Formula; Symmetry; System; Method; Remark; V/N [A^3/atom]; experiment
monoclinic PbLi2GeS3Se; Cc; -; r2SCAN; -; 21.9; -
hexagonal NbZrC2; P-6m2; at 5 GPa; MACE-MPA-0 (machine-learned potential); -; 11.8; -
rhombohedral Ca4As2BrI; R-3m; -; r2SCAN; -; 29.8; -
monoclinic BiAgSiSe4; C2; C2 order; r2SCAN; -; 28.4; -
trigonal Sn2InNi2; P3m1; -; PET-OMat-S (machine-learned potential); -; 18.7; -
monoclinic Al5GaP4Sb2; Cm; -; r2SCAN; -; 23.1; -
tetragonal Ag4Cu4Ru; I4/mmm; -; PET-OMat-S (machine-learned potential); -; 14.8; -
tetragonal USiS; P4/nmm; -; HSE06; -; 19.9; volume = 19.59 Å³/atom (diffraction)
trigonal RhIrBaO6; P312; at 8 GPa; PBEsol; -; 13.5; -
tetragonal Ga2In3N4As; I-4m2; -; PET-OMat-S (machine-learned potential); -; 16.3; -
tetragonal AlAu3Sr2Si4; P-4m2; -; PBEsol; -; 19.4; -
Mn3Ge; Pm-3m; spins parallel; OFR2; -; 11.8; -
V6SnGe; Pm-3; -; HISS; -; 13.8; -
Al4Ti3O12; R-3; -; PBEsol; -; 9.4; -
tetragonal Ga5AlCu2Ni2Ir2; I4mm; at 16 GPa; PBEsol; -; 12.0; -
MnAl6Sn2; P-62m; -; PBEsol; -; 18.1; -
orthorhombic Al2Cu2AgRh3; Pmmm; -; HSE06; -; 13.4; -
monoclinic C8H10S4; P2_1; -; HSE06+D3; -; 11.7; -
rhombohedral GaS; R-3m; +2.4% uniaxial strain along [11-20]; PET-OMAD-S+D3(BJ) (machine-learned potential); -; 20.5; unstrained GaS (P63/mmc): volume = 21.57 Å³/atom (diffraction)
orthorhombic Nb3B4; Immm; +3.6% uniaxial strain along [100]; PBEsol; -; 10.5; unstrained Nb3B4 (Immm): volume = 10.97 Å³/atom (diffraction)
tetragonal LuLaP2; P4/mmm; -; PET-OMat-S (machine-learned potential); -; 24.6; -
hexagonal AgLuO2; P6_3/mmc; -; r2SCAN; -; 15.7; -
WRu6Ti5; Cmmm; -; HSE06; -; 14.3; -
monoclinic NbLu2NaO6; P2_1/c; -; MACE-MPA-0 (machine-learned potential); -; 13.0; -
In2CS; I-42d; +1.5% uniaxial strain along [110]; r2SCAN; -; 20.9; -
rhombohedral AgCo2RhSc4; R-3m; -; PET-OMat-S (machine-learned potential); -; 17.0; -
RuAl4Ni5; P3m1; -; r2SCAN; doubtful; 12.6; -
Nb16CuPt; Cmmm; -; r2SCAN; -; 17.5; -
Pd3Se4; Fd-3m; -; r2SCAN; -; 21.0; -
tetragonal Ag2BaGeSi; I4mm; -; LDA; -; 20.8; -
AlInS3; R3m; -; HSE06+D3; -; 21.6; -
tetragonal Au4Hf; I4/mmm; -; r²SCAN+D3(BJ)+SOC; -; 17.7; -